First-principles data

zinc-blende ZnSe(1 1 0) slab, 6.0 Å thick layer; PBEsol; computed energy gap: 1.92 eV [measured: bulk ZnSe (sphalerite, F-43m): band gap 2.58 eV (at Γ)]
HfTa₂Si₆(0 0 1) slab (C222, #21), 6.6 Å thick layer; WC; computed energy gap: 0.00 eV
InGa₃O₆ (Cm, #8); PBEsol; computed energy gap: 1.82 eV [measured: In0.5Ga1.5O3 (alloy, monoclinic beta-Ga2O3 type (dominant), C2/m): band gap 4.55 eV (film)]
Mg₂CdZn₂S₅(112̄0) slab (R3m, #160), 5.9 Å thick layer; HSEsol; computed energy gap: 3.59 eV
HfSn2Se6 (C2/m); PBE+D3(BJ) (remark: doubtful: the gap is so narrow that the bands may be crossed or inverted); computed energy gap: 0.09 eV
KBiS2 (R-3m); HSE06@PBE; computed energy gap: 2.10 eV [measured: band gap 1.55 eV (powder, diffuse reflectance)]
zinc-blende CdSe (F-43m); SCAN; computed energy gap: 0.96 eV [measured: band gap 1.7 eV (zincblende, 300 K)]
Ta2O5 (Cmmm), (010) surface, 13.0 Å film; PBEsol; computed energy gap: 0.92 eV [measured: bulk Ta2O5 (phase not stated): band gap 4.0 eV]
NbC (P63/mmc); RPBE; computed energy gap: 0.00 eV [measured: NbC (phase not stated): band gap 0 eV (a metal, no gap)]
α-lithium metaaluminate(101̄0) slab, 8.2 Å thick layer; PW91; computed energy gap: 0.00 eV
monoclinic tungsten diphosphide(1 0 0) slab, 3.7 Å thick layer; PBE; computed energy gap: 0.00 eV [measured: bulk WP2 (Cmc21): band gap 0 eV (a metal, no gap)]
Sn3S2Se4 (Cm), sheet, 1 layer; HSE06@PBE; computed energy gap: 1.49 eV